CdSnZnO3 in No. 25 / MACE-MPA-0 (machine-learned potential) / volume per atom 18 Å^3/atom
LaYO3 in No. 156, -3.6% biaxial strain in the (11-20) plane / PBE / volume per atom 15 Å^3/atom
GaAlNP in No. 25, +1.5% uniaxial strain along [100] / PET-OMAD-S (machine-learned potential) / volume per atom 15 Å^3/atom
GaB4N4P in R3m / LDA / volume per atom 8 Å^3/atom
Cd3P2 in Pn-3m / PET-OMat-S (machine-learned potential) / volume per atom 25 Å^3/atom [observed: volume 22.25 Å³/atom (diffraction)]
Hf2Ti3CN4 in No. 160, -3% biaxial strain in the (0001) plane / MACE-MPA-0 (machine-learned potential) / volume per atom 10 Å^3/atom
B4As3Sb in Cm, -3% biaxial strain in the (001) plane / LDA / volume per atom 14 Å^3/atom
rock-salt VC in No. 225 / MS2 / volume per atom 9 Å^3/atom [observed: volume 9.14 Å³/atom (diffraction)]
Mn3GaN in No. 221 / PET-OMat-S (machine-learned potential) / volume per atom 11 Å^3/atom [observed: volume 11.85 Å³/atom (diffraction)]
zinc-blende AlAs in F-43m / PBEsol / volume per atom 23 Å^3/atom [observed: volume 22.67 Å³/atom (diffraction)]
SiGe7 in No. 38 / PBE / volume per atom 23 Å^3/atom
TaZrP2 in No. 156, at 6 GPa / LDA / volume per atom 19 Å^3/atom
SrCoNO2 in No. 123, +2.4% uniaxial strain along [110] / PBEsol / volume per atom 11 Å^3/atom
IrCo2Cu2Al10 in P4mm / RPBE / volume per atom 16 Å^3/atom
AuZr2 in No. 139 / PET-OMat-S (machine-learned potential) / volume per atom 21 Å^3/atom [observed: volume 20.52 Å³/atom (diffraction)]
VWO5 in No. 38 / PBEsol / volume per atom 12 Å^3/atom